L21 Co₂FeGa | DFT-r2SCAN | F_vib(50 K): 40 meV atom⁻¹ | F_vib(100 K): 39 meV atom⁻¹ | F_vib(200 K): 27 meV atom⁻¹ | F_vib(298 K): 4 meV atom⁻¹ | F_vib(600 K): -105 meV atom⁻¹ | F_vib(1000 K): -309 meV atom⁻¹
Hg(HF)2(AsF6)2 (space group P-1) | r2SCAN+rVV10 | volume per atom: 12.5 A^3/atom [measured: volume = 13.33 Å³/atom (150 K, diffraction)]
hexagonal BaSn₃O₄ (space group P6̄2c), at T = 300 K | DFT-r2SCAN | κL ∥ a (within one 100 nm grain): 1.1 W m-1 K-1 | intragrain lattice thermal conductivity along b for a grain size of 100 nm: 1.1 W m-1 K-1 | c-axis κph within one 100 nm crystallite: 4.8 W m-1 K-1
rhombohedral Zn₂ScSbO₆ (space group R3) | DFT-r2SCAN | F_vib(50 K): 66 meV atom⁻¹ | F_vib(100 K): 64 meV atom⁻¹ | F_vib(200 K): 55 meV atom⁻¹ | F_vib(298 K): 39 meV atom⁻¹ | F_vib(600 K): -47 meV atom⁻¹ | F_vib(1000 K): -217 meV atom⁻¹
GdVO3 (space group Pnma), O 1s core level | DFT-HSE06 | core-level binding energy referenced to the VBM: 528.28 eV
tetragonal RhGa₃ (space group P4₂/mnm), positive charge carriers (holes) | r2SCAN + SOC (remark: The undoped crystal's own electrons and holes change the coefficient by 10 μV/K or more up to 10²¹ per cm³ at 300 K, up to 10²¹ at 600 K and up to 10²¹ at 900 K, and the second set's often at heavier doping and lower temperature too. Those values, of which some even have their sign reversed, hang on the overlap, and on giving electrons and holes the same relaxation time. HSE06 gives these bands no gap) | maximum S²σ/τ at 300 K: 2.6 ×10¹⁰ W/(m K² s) | maximum S²σ/τ at 600 K: 2.3 ×10¹⁰ W/(m K² s) | maximum S²σ/τ at 900 K: 0.33 ×10¹⁰ W/(m K² s)
triclinic Sr₄Sn₄O₁₁ (space group P1), CB electrons | r2SCAN + SOC | thermopower S with 1e+18 carriers/cm³ at 900 K: -715 uV/K | thermopower S with 1e+19 carriers/cm³ at 900 K: -517 uV/K | thermopower S with 1e+20 carriers/cm³ at 900 K: -321 uV/K | thermopower S with 1e+21 carriers/cm³ at 900 K: -135 uV/K
orthorhombic Ca₅Al₂Si₂N₈ (space group Pbcn) | DFT-r2SCAN | centroid of the Ca-projected phonon DOS: 214 1/cm | centroid of the Al-projected phonon DOS: 441 1/cm | centroid of the Si-projected phonon DOS: 519 1/cm | centroid of the N-projected phonon DOS: 522 1/cm